* BaF₂ (P4/nmm, No. 129), -1.5% strain applied along the [110] axis: HSE06 volume 18.3 Å³ per atom [measured: unstrained BaF2 (Fm-3m): volume = 19.86 Å³/atom (diffraction)]
* SnZrPtSe₆ (P3̄1c, No. 163): r2SCAN+rVV10 volume 25.0 Å³ per atom
* Rh₅Ta (Cmmm, No. 65): SCAN+rVV10 volume 14.0 Å³ per atom
* Pd₅YMgAsP (P4mm, No. 99): PBEsol volume 16.0 Å³ per atom
* Ag₃Au₄Pd (I4/mmm, No. 139), biaxial ε_∥ = +2.4%, (001) plane: SevenNet-l3i5 (machine-learned potential) volume 17.9 Å³ per atom
* Al₅NiCo₂ (I4mm, No. 107), +1.2% strain applied along the [100] axis: EAM (force field) volume 12.4 Å³ per atom
* SnNiAu₂ (R3m, No. 160): r2SCAN volume 18.4 Å³ per atom
* Mg₂SbAs₃ (Cmc2₁, No. 36), under 1 GPa: PBEsol volume 27.0 Å³ per atom
* Ga₃Al₅Rh₈ (P1, No. 1), P1 ordering, 50% unlike pairs: r2SCAN volume 13.8 Å³ per atom
* C2HCl5 (Pnma), at 2 GPa: HSE06+D3 volume 19.1 Å³ per atom
* In8As7Sb (R3), -3% uniaxial strain along [11-20]: PBEsol volume 26.0 Å³ per atom
* rutile VO₂: PBEsol volume 9.6 Å³ per atom [measured: volume = 9.77 Å³/atom (diffraction)]
* Ga₅PtSc₃ (P6̄2m, No. 189): mBEEF volume 17.3 Å³ per atom
* Zr4Ni (I4/mmm): SOGGA volume 19.5 Å³ per atom
* CuN₂ (R3̄m, No. 166): r2SCAN+D3(BJ) volume 8.9 Å³ per atom
* InAl₅Sb₂As₄ (P3m1, No. 156): r2SCAN volume 25.9 Å³ per atom
* C8H6O4S2W (P-1): HSE06+D3 volume 13.7 Å³ per atom [measured: volume = 13.60 Å³/atom (100 K, diffraction)]
* SnS₂ (Fd3̄m, No. 227), under 3 GPa: PET-MAD-S 1.6+D3(BJ) (machine-learned potential) volume 21.8 Å³ per atom
* Li₄MgP₂ (Cmmm, No. 65): rev-vdW-DF2 volume 16.6 Å³ per atom
* ZnPdPt₂Mg₄ (R3̄m, No. 166): PBEsol volume 15.7 Å³ per atom
* Y₂C₃N₆ (C2/m, No. 12), biaxial ε_∥ = +2.4%, (001) plane: PET-OMat-S (machine-learned potential) volume 13.5 Å³ per atom
* ZnS (P6₃mc, No. 186), +1.2% strain applied along the [112̄0] axis: r2SCAN volume 19.7 Å³ per atom [measured: unstrained ZnS (16-layer polytype, P63mc): volume = 19.78 Å³/atom (diffraction)]
* C₄H₁₀Cl₂N₁₀Zn (C2/c, No. 15): PET-MAD-S 1.6+D3(BJ) (machine-learned potential) volume 10.7 Å³ per atom [measured: volume = 11.06 Å³/atom (120 K, diffraction)]
* CuNiH₆ (R3̄, No. 148): PBEsol volume 6.4 Å³ per atom